DFT results

In the lab, PbZrO3 (Pbam) shows a volume of 14.25 Å³/atom (300 K, diffraction). MS0 gives PbZrO3 [Cm] a cell volume per atom of 14.6 Å3/atom.
In the lab, Fe3Ga (Pm-3m) shows a volume of 12.67 Å³/atom (diffraction). MACE-MPA-0 (machine-learned potential) gives D03 Fe3Ga [Fm-3m] a cell volume per atom of 12.3 Å3/atom.
When ScRu (Pm-3m) is measured, the volume is 16.43 Å³/atom (diffraction). DFT-r2SCAN gives B2 ScRu [Pm-3m] a cell volume per atom of 16.4 Å3/atom.
PET-MAD-S 1.6+D3(BJ) (machine-learned potential) predicts that N [P-1, No. 2] (2 GPa) (remark: doubtful: it relaxed to a cell whose proportions differ from the given one's by over 8%) has a cell volume per atom of 16.5 Å3/atom.
DFT-HSE06 predicts that AuOSY [Cmme, No. 67] has a cell volume per atom of 17.7 Å3/atom.
DFT-r2SCAN predicts that BaIrO6Rh [P312, No. 149] has a cell volume per atom of 14.9 Å3/atom.
DFT-r2SCAN gives CHf2InTi [P4/mmm, No. 123] a cell volume per atom of 17.2 Å3/atom.
SCAN gives InIrLiTa [F-43m, No. 216] a cell volume per atom of 15.4 Å3/atom.
DFT (LDA) gives YPdIn [P-62m] a cell volume per atom of 20.4 Å3/atom.
DFT-r2SCAN gives AgAlSe4Si [I-4, No. 82] a cell volume per atom of 24.8 Å3/atom.
SevenNet-l3i5 (machine-learned potential) gives ThOsH6 [R-3m] (at 2 GPa) a cell volume per atom of 8.8 Å3/atom.
Experiment gives O2Si (C2221) a volume of 15.08 Å³/atom (diffraction). DFT-r2SCAN predicts that orthorhombic tridymite (O2Si) [C222_1, No. 20] has a cell volume per atom of 14.9 Å3/atom.
HSE12s gives GeLaNi [I4_1md, No. 109] a cell volume per atom of 21.1 Å3/atom.
DFT-HSE06 predicts that AlW2Ti [Imm2] has a cell volume per atom of 15.8 Å3/atom.
DFT-HSE06 gives InLaNSc2 [P4/mmm, No. 123] a cell volume per atom of 21.1 Å3/atom.
DFT-PBEsol predicts that AgFe2IO6 [R3, No. 146] has a cell volume per atom of 12.0 Å3/atom.
PET-OMat-S (machine-learned potential) gives PrNi2SiGe [Cmcm] (remark: not the ground state) a cell volume per atom of 16.5 Å3/atom.
MACE-MPA-0 (machine-learned potential) gives ordered Al0.5In0.5GaS2Se [P1, No. 1] (+2.4% [010] uniaxial strain) a cell volume per atom of 25.5 Å3/atom.
r²SCAN+SOC gives Pd3Te2 [R32, No. 155] a cell volume per atom of 21.5 Å3/atom.
DFT-r2SCAN gives AgO2Sr [P4/mmm, No. 123] a cell volume per atom of 14.8 Å3/atom.
DFT (LDA) gives ordered In0.25Ga0.75P0.5Sb0.5 [P-4m2, No. 115] (biaxial ε_∥ = -1%, (001) plane) a cell volume per atom of 24.6 Å3/atom.
DFT-HSE06 predicts that Ti3Mo2Ni [P4/mmm] has a cell volume per atom of 14.9 Å3/atom.
DFT-PBEsol predicts that B2InNb4P [P-6m2, No. 187] has a cell volume per atom of 15.0 Å3/atom.
DFT (LDA) predicts that SrMgNBr [R-3m] has a cell volume per atom of 18.7 Å3/atom.